{"formula": "Zn₂MgS₃", "sg": "P31m, #157", "xc": "r²SCAN", "lattice constant a [Å]": 6.716, "lattice constant c [Å]": 6.330, "density [g/cm³]": 3.374, "mean distance to the nearest neighbour [Å]": 2.350}
{"formula": "Rb₂TeO₂F₄", "sg": "I4/m, #87", "case": "uniaxial strain ε = -0.8% along [001]", "xc": "r²SCAN", "lattice constant a [Å]": 5.937, "lattice constant c [Å]": 9.724, "density [g/cm³]": 3.939, "mean distance to the nearest neighbour [Å]": 2.129, "shortest distance from O to its first shell of neighbours [Å]": 1.806, "longest distance from O to its first shell of neighbours [Å]": 1.806}
{"formula": "ordered Sn₀.₅Ge₀.₅S₀.₇₅Se₀.₂₅", "sg": "Cm, #8", "xc": "GGA-PBEsol", "lattice constant a [Å]": 13.29, "lattice constant b [Å]": 3.949, "lattice constant c [Å]": 6.930, "density [g/cm³]": 5.173, "mean distance to the nearest neighbour [Å]": 2.632, "β of the conventional cell [°]": 100.2}
{"formula": "wurtzite indium nitride", "sg": "P6₃mc, #186", "case": "uniaxial strain ε = -1.6% along [112̄0]", "xc": "r²SCAN", "lattice constant a [Å]": 3.550, "lattice constant c [Å]": 5.744, "density [g/cm³]": 6.902, "mean distance to the nearest neighbour [Å]": 2.156, "shortest distance from N to its first shell of neighbours [Å]": 2.156, "longest distance from N to its first shell of neighbours [Å]": 2.168, "experiment": "unstrained InN (hexagonal, P63mc): density 6.88 g/cm³ (298 K); unstrained InN (wurtzite, P63mc): a = 3.54 Å (298 K)"}
{"formula": "ZnPdY", "sg": "Cmcm, #63", "xc": "r²SCAN", "lattice constant a [Å]": 4.331, "lattice constant b [Å]": 9.835, "lattice constant c [Å]": 5.467, "density [g/cm³]": 7.436, "mean distance to the nearest neighbour [Å]": 2.763}
{"formula": "ordered Mg₀.₈Zn₀.₂Se", "sg": "R3m, #160", "xc": "r²SCAN", "lattice constant a [Å]": 4.162, "lattice constant c [Å]": 51.11, "density [g/cm³]": 3.622, "mean distance to the nearest neighbour [Å]": 2.535, "shortest distance from Mg to its first shell of neighbours [Å]": 2.554, "longest distance from Mg to its first shell of neighbours [Å]": 2.579}
{"formula": "Ni₆ZrSi₄", "sg": "P6̄m2, #187", "xc": "r²SCAN", "lattice constant a [Å]": 6.524, "lattice constant c [Å]": 3.590, "density [g/cm³]": 6.975, "mean distance to the nearest neighbour [Å]": 2.304}
{"formula": "SnAuSb₂", "sg": "Cmmm, #65", "xc": "GGA-PBEsol", "lattice constant a [Å]": 5.882, "lattice constant b [Å]": 8.257, "lattice constant c [Å]": 4.154, "density [g/cm³]": 9.205, "mean distance to the nearest neighbour [Å]": 2.810}
{"formula": "InAg₂ScO₄", "sg": "P3̄m1, #164", "xc": "r²SCAN", "lattice constant a [Å]": 3.243, "lattice constant c [Å]": 12.53, "density [g/cm³]": 6.399, "mean distance to the nearest neighbour [Å]": 2.095}
{"formula": "VMoS₃Te", "sg": "P3m1, #156", "xc": "rVV10", "lattice constant a [Å]": 3.310, "lattice constant c [Å]": 12.73, "density [g/cm³]": 5.095, "mean distance to the nearest neighbour [Å]": 2.465}
{"formula": "YVO4", "sg": "I41/amd", "xc": "HSE", "lattice constant a [Å]": 7.124, "lattice constant c [Å]": 6.262, "density [g/cm³]": 4.261, "mean distance to the nearest neighbour [Å]": 1.797, "shortest distance from Y to its first shell of neighbours [Å]": 2.309, "longest distance from Y to its first shell of neighbours [Å]": 2.428, "experiment": "a = 7.144 Å (tetragonal), density 4.25 g/cm³ (zircon type, synthetic)"}
{"formula": "ordered Ba₀.₂₅Sr₀.₇₅O", "sg": "Pm3̄m, #221", "xc": "r²SCAN", "lattice constant a [Å]": 5.277, "density [g/cm³]": 5.244, "mean distance to the nearest neighbour [Å]": 2.639, "shortest distance from Sr to its first shell of neighbours [Å]": 2.639, "longest distance from Sr to its first shell of neighbours [Å]": 2.639}
{"formula": "RbNa2AuO2", "sg": "Pnnm", "xc": "HSE", "lattice constant a [Å]": 5.627, "lattice constant b [Å]": 10.12, "lattice constant c [Å]": 4.038, "density [g/cm³]": 5.204, "mean distance to the nearest neighbour [Å]": 2.255, "experiment": "a = 5.59, b = 9.928, c = 4.086 Å (diffraction, on the paper's own axes)"}
{"formula": "La2Ag2O5", "sg": "C2/m", "xc": "r²SCAN", "lattice constant a [Å]": 13.18, "lattice constant b [Å]": 4.251, "lattice constant c [Å]": 5.228, "density [g/cm³]": 6.960, "mean distance to the nearest neighbour [Å]": 2.158, "β of the conventional cell [°]": 110.8}
{"formula": "RuNbSi", "sg": "P6̄m2, #187", "xc": "r²SCAN", "lattice constant a [Å]": 4.192, "lattice constant c [Å]": 2.912, "density [g/cm³]": 8.322, "mean distance to the nearest neighbour [Å]": 2.555, "shortest distance from Ru to its first shell of neighbours [Å]": 2.420, "longest distance from Ru to its first shell of neighbours [Å]": 2.420}
{"formula": "VCs₃O₂S₂", "sg": "Imm2, #44", "xc": "GGA-PBEsol", "lattice constant a [Å]": 6.520, "lattice constant b [Å]": 10.49, "lattice constant c [Å]": 7.454, "density [g/cm³]": 3.557, "mean distance to the nearest neighbour [Å]": 2.334}
{"formula": "Rb₂GeF₄Br₂", "sg": "I4/mmm, #139", "xc": "HSE", "lattice constant a [Å]": 7.170, "lattice constant c [Å]": 9.062, "density [g/cm³]": 3.417, "mean distance to the nearest neighbour [Å]": 2.191, "mean distance from Rb to its 4 nearest neighbours [Å]": 2.882}
{"formula": "gallium(III) selenide", "sg": "I4₁md, #109", "case": "under biaxial strain of -1.2% in the (001) plane", "xc": "r²SCAN", "lattice constant a [Å]": 7.036, "lattice constant c [Å]": 11.16, "density [g/cm³]": 4.522, "mean distance to the nearest neighbour [Å]": 2.377, "shortest distance from Se to its first shell of neighbours [Å]": 2.350, "longest distance from Se to its first shell of neighbours [Å]": 2.463}
{"formula": "thortveitite-type cobalt pyrophosphate", "xc": "r²SCAN", "lattice constant a [Å]": 6.522, "lattice constant b [Å]": 8.347, "lattice constant c [Å]": 4.473, "density [g/cm³]": 4.085, "mean distance to the nearest neighbour [Å]": 1.625, "β of the conventional cell [°]": 103.1}
{"formula": "Mg₃Ba₃AsP₂H₃", "sg": "R3, #146", "xc": "HSE", "lattice constant a [Å]": 7.691, "lattice constant c [Å]": 15.15, "density [g/cm³]": 4.011, "mean distance to the nearest neighbour [Å]": 2.264}
{"formula": "RbK2OCl", "sg": "P4/mbm", "xc": "GGA-PBEsol", "lattice constant a [Å]": 7.053, "lattice constant c [Å]": 5.503, "density [g/cm³]": 2.610, "mean distance to the nearest neighbour [Å]": 2.760}
{"formula": "GeSSe", "sg": "I2₁2₁2₁, #24", "xc": "r²SCAN", "lattice constant a [Å]": 5.708, "lattice constant b [Å]": 5.915, "lattice constant c [Å]": 9.296, "density [g/cm³]": 3.887, "mean distance to the nearest neighbour [Å]": 2.279, "experiment": "GeSSe (β): density 3.6 g/cm³ (after shock compression)"}
{"formula": "Cd2Hg2SeS2Te", "sg": "Pm", "xc": "r²SCAN", "lattice constant a [Å]": 7.081, "lattice constant b [Å]": 4.342, "lattice constant c [Å]": 7.492, "density [g/cm³]": 6.464, "mean distance to the nearest neighbour [Å]": 2.610, "β of the conventional cell [°]": 90.08}
{"formula": "ordered Sr₀.₂₅Ca₀.₇₅S", "sg": "P4/mmm, #123", "xc": "HSE", "lattice constant a [Å]": 4.103, "lattice constant c [Å]": 11.57, "density [g/cm³]": 2.865, "mean distance to the nearest neighbour [Å]": 2.848}
{"formula": "PtIrMoTa", "sg": "Pmmm, #47", "xc": "r²SCAN", "lattice constant a [Å]": 3.922, "lattice constant b [Å]": 3.930, "lattice constant c [Å]": 3.997, "density [g/cm³]": 17.90, "mean distance to the nearest neighbour [Å]": 2.776}
{"formula": "AuGeAs", "sg": "C2", "xc": "r²SCAN", "lattice constant a [Å]": 7.504, "lattice constant b [Å]": 6.270, "lattice constant c [Å]": 6.340, "density [g/cm³]": 8.768, "mean distance to the nearest neighbour [Å]": 2.466, "mean distance from Ge to its 4 nearest neighbours [Å]": 2.477}
{"formula": "SnTa₃", "sg": "Cmmm, #65", "xc": "GGA-PBEsol", "remark": "doubtful: the cell may not be fully relaxed", "lattice constant a [Å]": 6.260, "lattice constant b [Å]": 6.288}
{"formula": "Cu₂MgGeTe₄", "sg": "I4̄2m, #121", "case": "at 2 GPa", "xc": "r²SCAN", "lattice constant a [Å]": 6.096, "lattice constant c [Å]": 11.80, "density [g/cm³]": 5.559, "mean distance to the nearest neighbour [Å]": 2.579, "shortest distance from Ge to its first shell of neighbours [Å]": 2.610, "longest distance from Ge to its first shell of neighbours [Å]": 2.610}
{"formula": "Al₄PtRh₃", "sg": "Pmmm, #47", "case": "at 6 GPa", "xc": "r²SCAN", "lattice constant a [Å]": 3.162, "lattice constant b [Å]": 4.082, "lattice constant c [Å]": 8.160, "density [g/cm³]": 9.645, "mean distance to the nearest neighbour [Å]": 2.563, "shortest distance from Al to its first shell of neighbours [Å]": 2.546}
{"formula": "BiCdSbF₈", "sg": "Cm, #8", "xc": "r2SCAN+D3(BJ)", "remark": "doubtful", "lattice constant a [Å]": 10.13, "lattice constant c [Å]": 4.822}
{"formula": "ZnPdF₆", "sg": "R3̄, #148", "xc": "r²SCAN", "lattice constant a [Å]": 4.954, "lattice constant c [Å]": 13.65, "density [g/cm³]": 4.909, "mean distance to the nearest neighbour [Å]": 1.932, "experiment": "a = 4.95, c = 13.69 Å (LiSbF6 type), density 4.9 g/cm³ (LiSbF6 type, X-ray)"}
{"formula": "ordered PbCdS₀.₅Se₁.₅", "sg": "Pm, #6", "xc": "GGA-PBEsol", "lattice constant a [Å]": 7.106, "lattice constant b [Å]": 4.116, "lattice constant c [Å]": 7.119, "density [g/cm³]": 7.681, "mean distance to the nearest neighbour [Å]": 2.834, "β of the conventional cell [°]": 109.4}